trigonal Ba2Li6In intermetallic [P-3m1], under uniaxial strain of +1.5% in the [0001] direction by HISS => calculated E_gap 0.00 eV
B4P3Sb [Amm2] by GFN1-xTB (tight binding) => atomic volume 13.1 Å³/atom
orthorhombic SeO2Cl2 [Fdd2], under 2 GPa pressure by rev-vdW-DF2 => me* 0.59 m0
L12 Fe3Ga [Pm-3m] by optPBE-vdW => N(E) within ~0.2 eV of EF 0.524 states/eV per atom, ⟨vF⟩ 2.753 10⁵ m/s, degree of spin polarisation around EF -30.55 %, highest spin magnetic moment among all atomic sites 2.356 Bohr magnetons; vs expt.: Fe3Ga (Fm-3m): ordered moment = 2.18 μB (for Fe, 298 K, site D)
rhombohedral CdHg2S2Se [R3m], -1.5% isotropic strain within the (0001) plane by r2SCAN+D4 (remark: doubtful: the gap is so narrow that the bands may be crossed or inverted) => calculated smallest direct gap 0.068 eV
monoclinic RhCuAl4 intermetallic [C2/m] by LDA => heat of formation -0.41 eV atom⁻¹
monoclinic CoCu5 intermetallic [C2/m] by MS2 => net spin moment 0.30 μB per atom
Nb3Al2Mo4 [P-3m1], -4.5% uniaxial strain along [1-100], other dimensions held by r²SCAN => mean NN distance 2.619 Å, d_min(Nb–first shell) 2.581 Å, longest Nb bond length in the first coordination shell 3.196 Å
tetragonal hafnium rhodium silver silicide HfRh4Ag2Si [P4/mmm], cell parameters taken from HfRh4Zn2Si by HSE06 => calculated E_gap 0.00 eV
rhombohedral silver zirconium chloride Ag2ZrCl6 [R-3] by LDA => lowest Γ-point phonon frequency excluding acoustic modes (imaginary reported as negative) 46.57 cm^-1
trigonal Li2Ta2SeTe3 [P3m1] by LDA => heat of formation -0.68 eV atom⁻¹
rhombohedral Zr2TiS3Se3 [R3], under uniaxial strain of +0.5% in the [11-20] direction by r2SCAN0 => calculated smallest direct gap 2.383 eV
half-Heusler TiPtGe [F-43m], shear strain of +1.2% between the [001] and [110] directions by MS2 (remark: doubtful) => me* 0.58 m0
BaZr4O9 [Pmmn] by GW (G₀W₀@PBE) => calculated smallest direct gap 5.736 eV
W2CoB2 [P4/mbm] by r²SCAN => N(E) within ~0.2 eV of EF 0.625 states/eV per atom
monoclinic Na2Pt4SeS5 [Cm] by HSE06 => heat of formation -0.75 eV atom⁻¹
In3AlN2As2 [Pmm2], on the lattice of In3AlN2P2 by r²SCAN => calculated E_gap 0.00 eV
Sn2GeSi5 [Imm2] by LDA (remark: doubtful: it includes the strain energy of another functional's geometry) => energy relative to the ordered Amm2 structure 10.94 meV atom⁻¹
triclinic C10H6F2N4 [P-1] by r2SCAN+D3(BJ) (remark: doubtful: the cell isn't fully relaxed) => atomic volume 10.1 Å³/atom; vs expt.: volume = 10.78 Å³/atom (293 K, diffraction)
cubic IrRu7 intermetallic [Fm-3m] by r²SCAN => atomic volume 13.7 Å³/atom
monoclinic indium gallium nitride InGa4N5 [Cm], under 3 GPa pressure by GFN1-xTB (tight binding) => atomic volume 13.2 Å³/atom
tetragonal barium iron oxide Ba2Fe2O5 [P4/mmm], +−+− spin arrangement by PBEsol => calculated E_gap 0.00 eV
orthorhombic Al2PAs [Pmn21], under uniaxial strain of +2.4% in the [010] direction by GFN1-xTB (tight binding) => atomic volume 21.7 Å³/atom
rhombohedral COS [R3m], under biaxial strain of +2% in the (10-10) plane, other dimensions fixed by rev-vdW-DF2 (remark: doubtful) => me* 2.02 m0
rhombohedral lithium tantalum oxide Li7TaO6 [R3], under biaxial strain of +1% in the (10-10) plane, other dimensions fixed by HSE06 => calculated E_gap 6.10 eV
triclinic Cd2CoC10N4O8H14Cl4 [P-1] by DSH => highest spin magnetic moment among all atomic sites 2.820 Bohr magnetons
orthorhombic K4Cu2PSb [Amm2] by PBEsol => lattice parameter a 6.066 Å, b-axis length 10.15 Å, c lattice constant 7.458 Å, density 3.154 g cm⁻³, mean NN distance 2.802 Å
tetragonal lutetium platinum silicide Lu2Pt5Si2 [P4/mmm] by r²SCAN => atomic volume 16.7 Å³/atom
trigonal plutonium oxide Pu2O3 [P-3m1], under uniaxial strain of +3.6% in the [11-20] direction by MACE-MPA-0 (machine-learned potential) => atomic volume 14.9 Å³/atom; vs expt.: unstrained Pu2O3 (P-3m1): volume = 15.21 Å³/atom (diffraction)
tetragonal Mg5Ru4In intermetallic [P4/mmm] by PBEsol => lowest Γ-point phonon frequency excluding acoustic modes (imaginary reported as negative) 66.25 cm^-1
orthorhombic TaSi5Ge6 [C222] by GFN1-xTB (tight binding) => lowest Γ-point phonon frequency excluding acoustic modes (imaginary reported as negative) 47.96 cm^-1
Ga7N5P2 [R3m] by AM05 => N(E) within ~0.4 eV of EF 0.062 states/eV per atom